DFT results

At the PBE+U level, AgCu3V4O12 (Immm) shows a lattice constant a of 7.332 Å, a lattice constant b of 7.410 Å and a lattice constant c of 7.416 Å. According to DFT-PBEsol, Ti2GaC MAX phase (P63/mmc) has a lattice constant a of 3.047 Å, a lattice constant c of 13.31 Å, a mass density of 5.508 g/cm³, an average nearest-neighbor distance ⟨dNN⟩ of 2.273 Å, a minimum first-shell coordination distance d_min of Ti of 2.095 Å and a longest Ti–neighbour distance in the first coordination sphere of 2.095 Å. Experimentally, it has a = 3.07, c = 13.52 Å (MAX phase). According to DFT-PBEsol, MgCdW2O6 (Pmn21) (-3.6% biaxial strain parallel to (010)) has a lattice constant a of 6.945 Å, a lattice constant b of 5.661 Å, a lattice constant c of 5.332 Å, a mass density of 9.512 g/cm³, an average nearest-neighbor distance ⟨dNN⟩ of 1.993 Å and a minimum first-shell coordination distance d_min of Mg of 1.908 Å. At the DFT-PBEsol level, zircon (ZrSiO4) (under uniaxial strain of +0.75% in the [001] direction) shows a lattice constant a of 6.602 Å, a lattice constant c of 6.031 Å, a mass density of 4.631 g/cm³, an average nearest-neighbor distance ⟨dNN⟩ of 1.717 Å, a minimum first-shell coordination distance d_min of Zr of 2.123 Å and a longest Zr–neighbour distance in the first coordination sphere of 2.279 Å. Measurements on unstrained ZrSiO4 (I41/amd) find a = 6.621, c = 5.988 Å (diffraction). Measurements on unstrained ZrSiO4 (zircon, I41/amd) find a density of 4.7 g/cm³ (mineral). According to PBE+U, MgEu2CdP3 (C2/m) has a lattice constant a of 16.05 Å, a lattice constant b of 4.320 Å, a lattice constant c of 12.00 Å and an interaxial angle β in the conventional cell of 126.5 °. At the DFT-r2SCAN level, Li2MnN2 (P-3m1) shows a lattice constant a of 3.000 Å, a lattice constant c of 5.303 Å, a mass density of 3.891 g/cm³, an average nearest-neighbor distance ⟨dNN⟩ of 1.944 Å, a minimum first-shell coordination distance d_min of Li of 1.921 Å and a longest Li–neighbour distance in the first coordination sphere of 1.921 Å. According to rev-vdW-DF2, MoWS4 (P-6m2) (+0.8% biaxial strain parallel to (0001)) has a lattice constant a of 3.194 Å, a lattice constant c of 12.32 Å, a mass density of 6.225 g/cm³, an average nearest-neighbor distance ⟨dNN⟩ of 2.418 Å, a minimum first-shell coordination distance d_min of W of 2.421 Å and a longest W–neighbour distance in the first coordination sphere of 2.421 Å. According to DFT-PBE, TaNbN2 (Pmm2) has a lattice constant a of 2.891 Å, a lattice constant b of 2.957 Å, a lattice constant c of 15.36 Å, a mass density of 11.46 g/cm³, an average nearest-neighbor distance ⟨dNN⟩ of 2.232 Å and a minimum first-shell coordination distance d_min of Ta of 2.218 Å.